Relaxed structures from a DFT study of In on Nb's site in Nb2O5 (C2/c)

They can include metastable forms and reference structures, such as a clean host or a free molecule. Learned potentials proposed many of the starting structures, and made any amorphous part.

A periodic cell (InNb19O50), relaxed in r2SCAN with forces of up to 0.18 eV/Å left:
70
Lattice="6.3972 -7.3394 0.0298 -7.8231 -2.4465 5.3619 -4.9713 -7.3394 -5.4214" pbc="T T T"
Nb -0.675 -13.625 -4.055
Nb -3.522 -11.04 -4.103
O -5.423 -7.048 -4.03
In -3.541 -6.176 -3.963
O -1.764 -10.132 -3.379
O -1.762 -15.011 -3.319
O -4.261 -9.52 -2.918
O 2.075 -11.861 -2.84
O -0.661 -12.433 -2.613
O -7.095 -10.033 -2.532
O -0.718 -7.592 -2.502
O -3.261 -11.919 -2.07
O 3.179 -9.387 -1.973
O -3.236 -6.995 -1.928
O -6.049 -12.562 -1.501
Nb -4.285 -13.366 -1.369
Nb -1.371 -10.99 -1.408
Nb -4.261 -8.542 -1.373
Nb 2.153 -10.949 -1.317
O 0.354 -10.197 -1.279
Nb -7.831 -8.53 -1.348
O -6.066 -7.792 -1.335
Nb -1.426 -6.052 -1.323
Nb 2.151 -6.053 -1.332
O 0.375 -5.333 -1.316
O -8.834 -11.99 -0.711
O -2.463 -9.465 -0.723
O 3.999 -6.919 -0.668
O -2.449 -4.512 -0.665
O -2.681 -14.458 -0.62
O -5.666 -14.819 -0.274
O -4.977 -10.073 -0.187
O -4.975 -5.158 -0.189
O 1.375 -2.727 -0.211
O 1.484 -7.557 -0.11
O -7.041 -14.449 -0.019
O -1.47 -12.043 0.092
O -7.771 -9.533 0.16
O -1.399 -7.077 0.181
O -1.417 -2.152 0.168
O -10.277 -10.213 0.54
O 2.622 -5.13 0.623
O -4.005 -12.634 0.677
O -3.952 -7.711 0.677
O -3.926 -2.779 0.727
O -6.785 -11.777 1.317
Nb -5.02 -11.066 1.346
Nb -8.59 -11.011 1.329
O -0.361 -9.374 1.319
Nb -2.162 -8.645 1.295
O -6.783 -6.898 1.287
Nb -8.582 -6.161 1.328
Nb -5.012 -6.178 1.316
O -0.335 -4.435 1.316
Nb -2.101 -3.657 1.337
Nb 1.386 -8.614 1.39
O -3.176 -10.166 1.999
O -9.528 -7.679 2.034
O -3.106 -5.258 1.984
O -5.697 -9.515 2.513
O -5.637 -4.66 2.513
O 0.666 -7.113 2.575
O -2.126 -7.633 2.803
O -8.513 -5.138 2.84
O -4.612 -6.991 3.351
O -4.643 -2.114 3.356
Nb -2.818 -6.007 3.872
Nb -2.843 -10.944 4.016
O -1.056 -10.217 4.006
Nb -5.695 -3.618 4.046

A periodic cell (InNb47O120), relaxed in r2SCAN:
168
Lattice="-12.7944 0 -0.0595 -3.5454 7.3394 -10.813 -3.5454 -7.3394 -10.813" pbc="T T T"
O -7.556 0.298 -20.248
O -10.268 -0.37 -19.591
O -12.794 0.278 -19.145
O -15.656 -0.272 -18.785
O -11.766 -2.09 -18.272
O -18.15 0.354 -18.199
Nb -9.947 -1.194 -17.576
Nb -6.38 -1.187 -17.578
Nb -16.338 1.301 -17.621
Nb -12.762 1.278 -17.618
O -14.55 2.004 -17.609
O -8.174 -0.464 -17.548
O -17.372 -2.089 -16.962
O -10.981 0.348 -16.943
O -17.363 2.825 -16.948
O -13.508 -0.278 -16.474
O -7.096 -2.732 -16.406
O -7.094 2.177 -16.4
O -16.319 0.302 -16.074
O -9.933 2.691 -16.091
O -9.947 -2.18 -16.039
O -12.47 -2.806 -15.573
O -12.461 2.078 -15.571
O -6.068 -0.369 -15.518
O -15.271 -1.991 -14.963
Nb -17.029 -1.207 -14.959
O -8.887 -4.454 -14.89
Nb -10.678 -3.719 -14.897
Nb -7.112 -3.736 -14.89
Nb -13.489 -1.253 -14.941
O -8.874 0.451 -14.881
Nb -10.66 1.188 -14.907
Nb -7.093 1.183 -14.88
O -15.276 2.895 -14.916
Nb -17.056 3.634 -14.908
Nb -13.493 3.631 -14.912
O -11.669 4.511 -14.253
O -5.252 -2.811 -14.219
O -11.69 -0.372 -14.249
O -5.283 2.086 -14.203
O -14.211 0.269 -13.757
O -14.231 -4.642 -13.717
O -7.782 -2.179 -13.711
O -7.8 2.723 -13.709
O -14.184 5.141 -13.746
O -17.046 -5.158 -13.463
O -10.671 -2.733 -13.362
O -17.046 -0.265 -13.401
O -10.642 2.158 -13.368
O -17.045 4.617 -13.37
O -13.213 -2.099 -12.889
O -13.166 2.784 -12.872
O -6.748 -4.528 -12.846
O -6.769 0.348 -12.827
O -6.782 5.271 -12.819
O -16.003 -2.774 -12.351
Nb -4.949 -3.541 -12.335
Nb -11.389 -6.103 -12.205
Nb -7.814 -6.05 -12.177
O -9.61 -5.333 -12.197
Nb -14.228 -3.589 -12.228
Nb -11.373 -1.172 -12.222
Nb -7.812 -1.178 -12.182
O -9.589 -0.448 -12.203
Nb -14.197 1.256 -12.221
Nb -4.976 1.275 -12.168
O -15.983 1.988 -12.22
Nb -11.368 3.699 -12.196
Nb -7.8 3.718 -12.18
O -9.582 4.436 -12.188
Nb -14.205 6.151 -12.201
Nb -4.971 6.163 -12.163
O -12.395 0.352 -11.556
O -12.384 5.223 -11.572
O -12.605 -4.656 -11.491
O -5.996 -2.16 -11.489
O -6 2.808 -11.511
O -15.613 -5.017 -11.115
O -14.932 4.581 -11.071
O -8.547 -2.698 -11.029
O -14.905 -0.288 -11.05
O -8.521 2.166 -11.021
O -8.479 7.114 -10.984
O -4.204 -4.668 -10.811
O -11.325 -7.062 -10.674
O -11.41 -2.212 -10.725
O -11.359 2.708 -10.664
O -4.966 0.267 -10.645
O -4.988 5.165 -10.638
O -13.831 6.916 -10.272
O -7.344 -5.13 -10.227
O -13.93 -2.85 -10.18
O -7.48 -0.364 -10.155
O -13.888 2.075 -10.174
O -7.505 4.535 -10.133
Nb -5.661 -6.281 -9.483
O -10.292 -4.434 -9.534
Nb -12.099 -3.726 -9.5
Nb -8.506 -3.71 -9.508
O -3.902 -1.988 -9.467
Nb -14.911 -1.271 -9.511
Nb -5.681 -1.246 -9.456
O -10.297 0.441 -9.505
Nb -12.083 1.179 -9.5
Nb -8.517 1.175 -9.492
O -3.915 2.899 -9.464
Nb -14.92 3.616 -9.527
Nb -5.699 3.629 -9.465
O -10.327 5.359 -9.541
Nb -12.158 6.096 -9.512
Nb -8.569 6.057 -9.481
In -14.917 -6.179 -9.425
O -13.103 -0.37 -8.862
O -13.114 4.515 -8.854
O -13.066 -5.238 -8.8
O -6.715 -2.776 -8.822
O -6.715 2.082 -8.82
O -2.898 -4.534 -8.266
O -9.23 -2.172 -8.348
O -2.844 0.28 -8.309
O -9.242 2.713 -8.332
O -2.826 5.168 -8.304
O -5.652 -5.111 -8.027
O -12.069 -2.717 -7.983
O -12.079 2.156 -7.965
O -5.661 -0.269 -7.924
O -5.686 4.607 -7.925
O -8.207 -4.537 -7.483
O -14.586 -2.063 -7.475
O -8.196 0.351 -7.452
O -14.606 2.801 -7.477
Nb -6.361 -3.658 -6.82
Nb -2.83 -3.606 -6.752
Nb -12.788 -1.187 -6.807
Nb -9.21 -1.205 -6.802
O -10.997 -0.468 -6.807
Nb -6.409 1.265 -6.769
Nb -2.84 1.263 -6.772
O -4.622 1.994 -6.768
Nb -12.806 3.712 -6.814
Nb -9.241 3.704 -6.8
O -11.019 4.439 -6.821
O -4.621 -2.863 -6.729
O -13.821 0.36 -6.169
O -7.421 -2.109 -6.128
O -7.433 2.807 -6.125
O -9.95 -2.736 -5.641
O -3.545 -0.276 -5.598
O -9.956 2.175 -5.625
O -12.787 -2.165 -5.267
O -12.788 2.713 -5.293
O -6.397 0.274 -5.24
O -8.919 -0.364 -4.758
O -2.514 -2.793 -4.673
O -2.526 2.082 -4.732
Nb -7.12 -1.285 -4.092
Nb -3.545 -1.258 -4.059
O -11.726 0.428 -4.122
Nb -13.508 1.153 -4.147
Nb -9.948 1.168 -4.1
O -5.331 -1.987 -4.05
O -1.743 -0.365 -3.388
O -8.159 2.09 -3.426
O -4.258 0.29 -2.889
O -7.131 -0.281 -2.552
O -9.641 0.344 -2.079
O -12.436 -0.458 -1.423
O -2.42 0.413 -0.702

A periodic cell (InNb19O50), relaxed in HSE06 with forces of up to 0.33 eV/Å left:
70
Lattice="6.3972 -7.3394 0.0298 -7.8231 -2.4465 5.3619 -4.9713 -7.3394 -5.4214" pbc="T T T"
Nb -3.506 -11.032 -4.079
Nb -0.717 -13.619 -4.049
O -5.479 -6.974 -4.005
In -3.549 -6.186 -3.949
O -1.753 -10.114 -3.382
O -1.764 -15.007 -3.308
O -4.228 -9.53 -2.845
O 2.096 -11.893 -2.745
O -0.722 -12.434 -2.645
O -7.127 -10.022 -2.607
O -0.761 -7.576 -2.588
O -3.282 -11.938 -2.075
O 3.174 -9.419 -1.98
O -3.246 -7.031 -1.94
O -6.037 -12.619 -1.526
Nb -4.265 -13.372 -1.367
Nb -1.383 -11.003 -1.416
Nb -7.843 -8.54 -1.372
Nb 2.164 -10.956 -1.287
O 0.35 -10.298 -1.279
Nb -4.245 -8.557 -1.349
O -6.069 -7.901 -1.334
Nb -1.434 -6.062 -1.348
Nb 2.169 -6.058 -1.31
O 0.376 -5.437 -1.322
O -8.794 -12.021 -0.719
O -2.456 -9.486 -0.714
O -2.441 -4.541 -0.667
O -2.651 -14.45 -0.631
O 3.997 -6.953 -0.647
O -5.655 -14.79 -0.235
O -7.044 -14.462 -0.078
O -4.945 -10.058 -0.114
O 1.508 -7.552 -0.052
O -4.935 -5.142 -0.1
O 1.433 -2.715 -0.14
O -1.498 -12.039 0.038
O -7.818 -9.552 0.081
O -1.438 -7.083 0.102
O -1.451 -2.163 0.098
O -10.263 -10.221 0.521
O 2.574 -5.131 0.63
O -4.008 -12.605 0.665
O -3.957 -7.683 0.677
O -3.932 -2.75 0.72
O -6.769 -11.673 1.327
Nb -8.6 -11.015 1.304
O -0.359 -9.264 1.316
Nb -2.176 -8.631 1.279
O -6.78 -6.8 1.295
Nb -5.005 -6.173 1.346
Nb -8.597 -6.149 1.304
O -0.337 -4.318 1.31
Nb -2.114 -3.648 1.316
Nb -5.001 -11.057 1.363
Nb 1.399 -8.602 1.399
O -3.163 -10.125 2.011
O -9.519 -7.641 2.022
O -3.09 -5.23 2.003
O -5.65 -9.526 2.588
O 0.704 -7.11 2.624
O -5.606 -4.684 2.581
O -2.132 -7.602 2.726
O -8.562 -5.121 2.764
O -4.596 -7.021 3.364
O -4.662 -2.138 3.354
Nb -2.798 -5.995 3.844
Nb -2.866 -10.953 4.001
O -1.058 -10.328 4.012
Nb -5.686 -3.63 4.053

A periodic cell (InNb19O50), relaxed in DD-RSH-CAM with forces of up to 0.25 eV/Å left:
70
Lattice="6.3972 -7.3394 0.0298 -7.8231 -2.4465 5.3619 -4.9713 -7.3394 -5.4214" pbc="T T T"
Nb -3.5 -11.025 -4.068
Nb -0.732 -13.621 -4.045
O -5.495 -6.949 -3.994
In -3.558 -6.185 -3.942
O -1.75 -10.105 -3.381
O -1.767 -15.006 -3.299
O -4.215 -9.537 -2.825
O -0.746 -12.431 -2.657
O 2.105 -11.906 -2.718
O -7.142 -10.016 -2.627
O -0.782 -7.567 -2.616
O -3.288 -11.946 -2.082
O 3.174 -9.43 -1.987
O -3.252 -7.042 -1.952
O -6.027 -12.638 -1.539
Nb -4.257 -13.373 -1.367
Nb -1.385 -11.009 -1.421
Nb -7.848 -8.55 -1.383
Nb -1.439 -6.071 -1.361
Nb 2.171 -10.964 -1.277
O 0.351 -10.336 -1.277
Nb -4.241 -8.565 -1.342
O -6.07 -7.941 -1.336
Nb 2.174 -6.063 -1.298
O 0.374 -5.478 -1.325
O -8.777 -12.034 -0.717
O -2.454 -9.493 -0.708
O -2.436 -4.551 -0.665
O -2.64 -14.448 -0.63
O 3.996 -6.963 -0.635
O -5.654 -14.783 -0.22
O -7.031 -14.463 -0.097
O -4.929 -10.048 -0.092
O -4.917 -5.133 -0.072
O 1.458 -2.711 -0.12
O -1.514 -12.04 0.02
O 1.522 -7.547 -0.031
O -7.838 -9.561 0.059
O -1.456 -7.09 0.076
O -1.466 -2.168 0.078
O -10.262 -10.222 0.511
O 2.558 -5.132 0.631
O -4.01 -12.595 0.657
O -3.959 -7.673 0.673
O -3.934 -2.738 0.714
O -6.764 -11.633 1.332
Nb -8.603 -11.011 1.292
O -0.362 -9.227 1.313
Nb -2.181 -8.62 1.271
O -6.779 -6.763 1.297
Nb -8.603 -6.142 1.293
O -0.336 -4.274 1.309
Nb -2.117 -3.64 1.308
Nb -4.995 -11.048 1.372
Nb 1.4 -8.597 1.406
Nb -5.004 -6.166 1.357
O -3.16 -10.108 2.021
O -9.521 -7.626 2.019
O -3.082 -5.219 2.013
O -5.629 -9.532 2.612
O 0.718 -7.116 2.642
O -5.588 -4.695 2.604
O -2.136 -7.59 2.703
O -8.584 -5.11 2.738
O -4.591 -7.032 3.367
O -4.668 -2.148 3.351
Nb -2.788 -5.995 3.833
Nb -2.873 -10.958 3.993
O -1.059 -10.369 4.014
Nb -5.685 -3.638 4.061

A periodic cell (InNb19O50), relaxed in DD-RSH-CAM with forces of up to 0.18 eV/Å left:
70
Lattice="6.3972 -7.3394 0.0298 -7.8231 -2.4465 5.3619 -4.9713 -7.3394 -5.4214" pbc="T T T"
Nb -0.732 -13.511 -4.07
Nb -3.52 -11.02 -4.061
O -5.495 -6.861 -4.056
In -3.591 -6.095 -3.839
O -1.715 -10.087 -3.412
O -1.768 -15.026 -3.338
O 2.077 -11.811 -2.764
O -4.208 -9.495 -2.829
O -0.773 -12.449 -2.604
O -7.171 -10.054 -2.604
O -0.75 -7.599 -2.616
O -3.245 -11.847 -2.068
O 3.193 -9.422 -1.977
O -3.245 -7.028 -1.937
Nb -4.204 -13.381 -1.421
O -6.021 -12.87 -1.354
Nb -1.408 -10.994 -1.386
Nb -7.85 -8.553 -1.413
Nb -1.427 -6.079 -1.359
Nb 2.155 -10.921 -1.273
O 0.35 -10.308 -1.286
Nb -4.225 -8.565 -1.328
O -6.073 -7.979 -1.314
Nb 2.166 -6.086 -1.337
O 0.367 -5.481 -1.34
O -2.523 -14.39 -0.701
O -8.809 -11.938 -0.749
O -2.451 -9.469 -0.691
O 3.938 -7.005 -0.657
O -2.431 -4.561 -0.681
O -4.908 -15.004 -0.348
O -4.916 -10.072 -0.117
O 1.487 -7.605 -0.114
O -4.912 -5.146 -0.134
O 1.492 -2.616 -0.077
O -7.856 -14.441 0.066
O -1.477 -11.994 0.067
O -7.993 -9.558 0.077
O -1.451 -7.085 0.1
O -1.464 -2.185 0.105
O -10.294 -10.194 0.568
O -3.942 -12.574 0.662
O -3.947 -7.68 0.671
O 2.395 -5.173 0.658
O -3.935 -2.752 0.702
O -6.685 -11.686 1.347
Nb -8.448 -11.091 1.321
Nb -2.136 -8.597 1.311
O -6.752 -6.758 1.289
Nb -4.954 -6.166 1.31
Nb -8.562 -6.144 1.316
O -0.351 -4.273 1.349
Nb -2.164 -3.703 1.334
Nb -4.882 -11.045 1.364
O -0.345 -9.194 1.366
Nb 1.449 -8.558 1.374
O -3.144 -10.11 2.002
O -9.489 -7.63 2.027
O -3.14 -5.22 1.991
O 0.771 -7.005 2.514
O -5.644 -4.669 2.512
O -5.637 -9.529 2.563
O -2.181 -7.599 2.772
O -8.564 -5.124 2.762
O -4.658 -7.017 3.345
O -4.695 -2.138 3.358
Nb -2.863 -10.974 4.042
O -1.054 -10.38 4.017
Nb -2.873 -6.116 4.017
Nb -5.673 -3.674 3.959
